## RbEuP2O7 (R3m, rhombohedral)
the Hubbard-I limit (on PBEsol, with multiplets scaled to measurement) results
valence of the lanthanide in the Hubbard-I limit: 3
charge-transfer energy from the filled bands to the 4f shell: 3.44 eV